First-principles data

At the GGA-PBEsol level, substitutional Cr on the B site (CrB) in AgBC<sub>4</sub>N<sub>4</sub> (silver tetracyanoborate) (P-43m) (1-in-4 replacement) shows a net μ<sub>spin</sub> per cell of 3 μ_B and a highest spin magnetic moment among all atomic sites of 2.209 μ_B.
According to vdW-DF2, a neutral native As interstitial (As<sub>i</sub>) in As1 Be1 Na1 (P6<sub>3</sub>/mmc) (54-site supercell, all Δμ = 0 relative to the elemental phases) (remark: doubtful: it includes the strain energy of another functional's geometry) has a defect formation energy of 2.26 eV.
At the AM05 level, a neutral Sn-on-Mg antisite defect (SnMg) in Mg2 N1 Sn1 Y1 (P4/mmm) (supercell size: 30 atoms) shows a density of states within about 0.4 eV of the Fermi energy of 0.149 states/eV per atom.
According to HSE, substitutional C on the N site (CN) (next to 2 Ga, 3 Sc and 1 Y) in Ga1 N6 Sc2 Y3 (Cm) (1-in-18 replacement) has a ΔE<sub>sub</sub> of 3.53 eV.
According to GGA-PBEsol, Al8 Ni1 Pt3 Ru4 (I4/mmm) has a density of states within about 0.4 eV of the Fermi energy of 0.217 states/eV per atom and an energy of mixing ΔE<sub>mix</sub> (reference states: RuPtAl<sub>2</sub> and RuNiAl<sub>2</sub>, both in space group P4/mmm) of -0.699 meV/atom.
At the GGA-PBEsol level, substitutional Ru on the Co site (RuCo) (site 1 of 2) in G-phase Ti<sub>6</sub>Co<sub>7</sub>Al<sub>16</sub> (1-in-7 replacement) shows an a-axis length of 11.72 angstrom, a mean dopant-site bond length (CN = 8) of 2.460 angstrom and a volumetric strain based on volume per atom of 1.530 %.
According to HSE, Cd1 Cu2 Ga2 S6 Zn1 (P1) has a shear modulus (VRH average) of 31.53 GPa, an E<sub>VRH</sub> of 82.53 GPa, an energy of mixing ΔE<sub>mix</sub> (reference states: CuCdGaS<sub>3</sub> and CuZnGaS<sub>3</sub>, both in space group Cm) of -1.614 meV/atom, a VRH Poisson's ratio of 0.309, an isotropic aggregate V<sub>P</sub> of 5.106 km s⁻¹ and a shear sound speed (polycrystalline) of 2.685 km s⁻¹.
According to AM05, alpha-dilithium oxide has a theoretical widest band gap in the vicinity of the Fermi level of 4.981 eV and a theoretical energy gap between occupied and unoccupied states of 4.981 eV. When Li2O (Fm-3m) is measured, the optical gap is 6.6 eV (optical absorption).
At the GGA-PBEsol level, Ba1 Ge2 Ru2 (100) (Fddd) (11.0 Å thick layer) shows a WF of 3.81 eV.
According to PET-MAD-S 1.6 (machine-learned potential), Ag1 Al1 Au1 Hg1 Sc4 (C2/m) has a shear modulus (VRH average) of 35.38 GPa, an E<sub>VRH</sub> of 92.91 GPa, a maximum zone-centre vibrational frequency of the computational cell of 285.1 cm⁻¹, an energy of mixing ΔE<sub>mix</sub> (reference states: Sc<sub>4</sub>Ag<sub>2</sub>HgAl and Sc<sub>4</sub>Au<sub>2</sub>HgAl, both in space group R-3m) of -2.060 meV/atom, a VRH Poisson's ratio of 0.313 and an isotropic aggregate V<sub>P</sub> of 4.213 km s⁻¹.
According to r²SCAN, Li1 Se2 V1 (11-20) (R3m) (6.7 Å thick layer) has a CBM depth below vacuum of 4.81 eV.
At the GAM level, the (100) surface of Au3GaSn (P21/m) (10.9 Å film) shows a theoretical energy gap of 0.00 eV.
According to r²SCAN+rVV10, B2 Pb1 Se4 (100) (I422) (3.7 Å thick layer) has a CBM depth below vacuum of 4.43 eV.
At the r²SCAN level, substitutional Fe on the Pd site (FePd) (13-fold site) in Pd6 Sn2 Te1 (P-62m) (1-in-18 replacement) (remark: doubtful) shows a ΔE<sub>sub</sub> of 1.52 eV.
According to r²SCAN, a (100) film of CdHgS2 (about 10 Å thick ({110} on the underlying cubic axes), with Te for the outermost S) has a CBM depth below vacuum of 4.19 eV.
At the N12 level, substitutional Cd on the In site (CdIn) in Hf1 In1 Mg2 (P4/mmm) (1-in-8 replacement) shows a density of states within about 0.4 eV of the Fermi energy of 0.461 states/eV per atom.